First-principles data

vdW-DF-C09 predicts that Pd3Pt2NiSi3 (space group Pm) has a DOS within ~0.2 eV of EF of 0.211 states/eV per atom. WC predicts that trigonal AlLiS2 (space group P3m1) (remark: without LO-TO splitting) has a highest Γ-point phonon frequency of 564 cm^-1. PET-OMAD-S (machine-learned potential) gives cubic MgSc (space group Pm-3m) an atomic volume of 22.6 Å3/atom. r2SCAN+D3(BJ) predicts that monoclinic ordered W0.25Mo0.75Te2 (space group Pm) has a unit cell dimension a of 6.311 angstrom, a lattice constant b of 3.499 angstrom, a lattice parameter c of 14.03 angstrom, a crystal density of 8.006 g/cm³, a nearest-neighbor distance averaged over all atoms of 2.735 angstrom and a ∠(a, c) of the conventional cell of 92.56 degrees. PBE gives trigonal ordered Ga0.5Al0.5N (space group P3m1) (applied [0001]–[1-100] shear of +4.5%) a nearest-neighbor distance averaged over all atoms of 1.923 angstrom, a shortest N nearest-neighbour distance of 1.910 angstrom and a longest N–neighbour distance in the first coordination sphere of 1.988 angstrom. Experimentally, O2Ti (anatase, I41/amd) has a band gap of 3.29 eV. rSCAN predicts that tetragonal O2Ti (space group P4_2/nmc) has a calculated band gap Eg of 3.05 eV. r2SCAN gives orthorhombic MgPbSn (space group Fmmm) a formation energy per atom of 0.01 eV/atom. PBEsol gives trigonal Fe2Pd (space group P-3m1) an atomic volume of 12.7 Å3/atom. rev-vdW-DF2 predicts that orthorhombic ordered Sn0.25Ge0.75S0.5Se0.5 (space group Imm2) has a formation energy per atom of -0.33 eV/atom. Experimentally, BaI2 (Pnma) has a = 8.922, b = 5.304, c = 10.695 Å (quoted from Brackett et al., on the paper's own axes). Experimentally, unstrained BaI2 (orthorhombic, Pnma) has a density of 5.15 g/cm³ (298 K). PBE gives orthorhombic BaI2 (space group Pnma) (+0.75% [100] uniaxial strain) a unit cell dimension a of 9.038 angstrom, a lattice constant b of 5.409 angstrom, a lattice parameter c of 10.82 angstrom, a crystal density of 4.911 g/cm³, a nearest-neighbor distance averaged over all atoms of 3.543 angstrom and a shortest Ba nearest-neighbour distance of 3.522 angstrom. PBE+D3(BJ) gives orthorhombic ordered Zr0.5Ti0.5Te2 (space group Cmc2_1) a crystal density of 6.877 g/cm³, a nearest-neighbor distance averaged over all atoms of 2.745 angstrom, a unit cell dimension a of 3.686 angstrom, a lattice constant b of 14.72 angstrom, a lattice parameter c of 11.56 angstrom and a mean Ti-site bond distance (CN = 4) of 2.712 angstrom. When Ba (Im-3m) is measured, the C44 is 10 GPa (bcc), the Poisson's ratio is 0.28 (A2, 298 K), the longitudinal speed of sound is 2080 m/s (bcc, 293 K), the transverse speed of sound is 1.28 km/s and the Debye temperature is 110 K (approximate value). PBE gives bcc Ba an elastic modulus C44 of 10.42 GPa, an isotropic Poisson ratio (VRH) of 0.233, a longitudinal sound velocity vl (polycrystalline) of 2.149 km s⁻¹, a transverse acoustic velocity vT in polycrystalline form of 1.267 km s⁻¹ and a ΘD (elastic) of 104.8 K. GFN1-xTB (tight binding) gives trigonal ordered Ge0.25Si0.75 (space group P3m1) (+2.4% (0001) biaxial strain) an atomic volume of 23.4 Å3/atom. PBEsol predicts that MgCu2 (space group Fd-3m) (at 10 GPa) has a lowest q = 0 optical phonon frequency ν_opt (minus sign if imaginary) of 111.2 cm^-1. LDA gives tetragonal ordered Si0.5Ge0.25Sn0.25 (space group P-4m2) (+2.4% (001) biaxial strain) an atomic volume of 24.2 Å3/atom. PBE+D3 predicts that cubic AsLi5O (space group F-43m) has an average electron effective mass of 0.09 m_0. In the lab, unstrained Mn3SnC (cubic antiperovskite, Pm-3m) shows an ordered moment of 2.3 μB (for Mn, 6 K, neutron powder diffraction). LDA predicts that Mn3SnC (space group Pm-3m) (+1% biaxial strain in the (001) plane) has a DOS within ~0.2 eV of EF of 0.858 states/eV per atom, a spin polarisation in the vicinity of the Fermi level of -34.62 % and a maximum local spin moment of 1.030 μB. revPBE predicts that monoclinic Ag2AuCu3Sn2 (space group Pm) (-0.5% (001) biaxial strain) has a calculated band gap Eg of 0.00 eV. LDA gives rhombohedral N5Nb2Ti3 (space group R-3m) (at 12 GPa) a DOS within ~0.2 eV of EF of 0.391 states/eV per atom. Experiment gives In0.5Al0.5N (alloy, wurtzite, P63mc) an optical gap of 2.56 eV (film, sputtered on sapphire, degenerate n-type 10^20-10^21 cm-3, Burstein-Moss shifted). HSE06 gives trigonal ordered In0.5Al0.5N (space group P3m1) (+1.5% [0001] uniaxial strain) a calculated minimum vertical band gap of 1.608 eV. PBEsol predicts that hexagonal AsLi3 (space group P6_3/mmc) (remark: without LO-TO splitting) has a highest Γ-point phonon frequency of 464 cm^-1. Measurements on unstrained CSi (cubic, F-43m) find a smallest direct gap of 6.0 eV (300 K). PBE predicts that zinc-blende CSi ([001] axis strained by -1.5%, remaining dimensions unchanged) has a calculated minimum vertical band gap of 4.522 eV. PBE+U gives orthorhombic B2Co2MnO6 (space group Pnnm) a formation energy per atom of -2.12 eV/atom. PBEsol predicts that orthorhombic FH3MgZn (space group Amm2) (remark: without LO-TO splitting) has a highest Γ-point phonon frequency of 1499 cm^-1.